{"formula": "ZnZrF6", "sg": "R-3", "xc": "BEEF-vdW", "crystal density [g cm⁻³]": 3.55}
{"formula": "CaMg2F6", "sg": "Pnma", "xc": "r²SCAN", "volume [Å^3/atom]": 11.8}
{"formula": "LiBiZrF8", "sg": "I-4", "xc": "r²SCAN", "volume [Å^3/atom]": 13.3}
{"formula": "Ag3PO4", "sg": "C2/c", "measured": "Ag3PO4 (P-43n): volume 13.68 Å³/atom (diffraction)", "xc": "r²SCAN", "volume [Å^3/atom]": 13.8}
{"formula": "otavite (CdCO3)", "measured": "density 5.03 g/cm³ (otavite, calculated from X-ray cell)", "xc": "r²SCAN", "crystal density [g cm⁻³]": 4.98, "E_hull (compound itself excluded from the hull) [meV per atom]": -186, "atomization energy per atom [eV atom⁻¹]": 4.95}
{"formula": "Cu2O grown in a hydrogen ambient (10^−2 bar, 1100 °C, anion share 1) with Mg at a doping level of 10^16.7 cm⁻³ and given a post-growth anneal at 775 °C", "xc": "VASP (PBEsol with hybrid band edges)", "remark": "hydrogen from H2 or its compound with the anion, whichever gives it the lower chemical potential", "log10 of the compensating charge concentration in cm⁻³": 19.83}
{"formula": "Cs2SbBr6", "sg": "Fm-3m", "xc": "vdW-DF-cx", "crystal density [g cm⁻³]": 4.60, "E_hull (compound itself excluded from the hull) [meV per atom]": -17, "DOS at E_F [per eV per atom]": 0.39}
{"formula": "10^19.3 cm⁻³ Be-doped GaP from growth at 900 °C and anion share 0.5", "xc": "VASP (PBEsol with hybrid band edges)", "log₁₀(p/cm⁻³)": 19.13, "acceptor energy level [eV]": 0.0392, "log10 of the solid solubility limit in atoms/cm³": 19.65, "supersaturation (μ − μ_sat) [eV]": -0.0691}
{"formula": "ordered Rb0.8K0.2F", "sg": "I4/m", "xc": "r²SCAN", "crystal density [g cm⁻³]": 3.65, "E_hull (compound itself excluded from the hull) [meV per atom]": 5, "atomization energy per atom [eV atom⁻¹]": 3.70}
{"formula": "GaAlS3", "sg": "Cmc21", "xc": "r2SCAN+rVV10", "E_f [eV atom⁻¹]": -1.03}
{"formula": "(100)-oriented cubic BaZrO3 surface", "sg": "Pm-3m", "case": "terminated at a different atomic plane", "xc": "r2SCAN+rVV10", "E_surf [J m-2]": 1.58}
{"formula": "CaGdPt2", "sg": "Fm-3m", "xc": "r²SCAN", "largest atom-resolved magnetic moment [μ_B]": 7.07, "saturation magnetisation μ_0M_s [T]": 1.00, "magnitude of the spin polarization at the Fermi level [%]": 7, "energy advantage of parallel spin alignment over the best alternative arrangement [meV per magnetic atom]": 7}
{"formula": "MgNiP", "sg": "Pnma", "xc": "r²SCAN", "volume [Å^3/atom]": 13.4}
{"formula": "Si: the Si(001) surface with 1 B and 3 Ge added, and 1 Si removed, structure d34692", "xc": "Our DFT code (PBEsol)", "energy relative to the starting structure [eV]": -1.78}
{"formula": "ZrO2: monoclinic ZrO2 with 1 N, 1 Ti and 1 H added, and 1 Zr removed, in charge state −2, structure 485866", "xc": "Our DFT code (PBEsol)", "energy relative to the starting structure [eV]": -2.17}
{"formula": "Cu4AuSc5O10", "sg": "P-1", "xc": "HSE06", "volume [Å^3/atom]": 13.0}